First-principles data

At the PBEsol level, CuFe (P-6m2) (-3% biaxial strain in the (10-10) plane) shows a density of states within about 0.2 eV of the Fermi energy of 0.759 states/eV per atom, a ⟨v$_F$⟩ of 3.834 10⁵ m/s, a spin polarisation of the electronic states near the Fermi level of -30.62 %, a maximum site-projected spin moment of 2.233 Bohr magnetons, a strain energy per atom of 15.82 meV/atom and an average of the two in-plane principal stresses (tension taken as positive) of -8.674 GPa. In experiments on unstrained Fe0.5Cu0.5 (alloy, Fm-3m), the ordered moment is 2.35 μB (for Fe, low-temperature saturation magnetization). According to LDA, CdI2-type titanium ditelluride (-2.4% biaxial strain parallel to (0001)) has a density of states within about 0.2 eV of the Fermi energy of 0.495 states/eV per atom, a ⟨v$_F$⟩ of 4.879 10⁵ m/s, a strain energy per atom of 11.51 meV/atom and an average of the two in-plane principal stresses (tension taken as positive) of -2.831 GPa. At the PBE+D3(BJ) level, monoclinic In$_2$SbAsSeTe$_5$ (Pm) (+1% biaxial strain parallel to (001)) (remark: doubtful) shows a density of states within about 0.2 eV of the Fermi energy of 0.240 states/eV per atom. According to LDA, tetragonal MnFeNi$_6$ (P4/mmm) has a density of states within about 0.2 eV of the Fermi energy of 0.891 states/eV per atom, a spin polarisation of the electronic states near the Fermi level of -17.19 % and a maximum site-projected spin moment of 2.914 Bohr magnetons.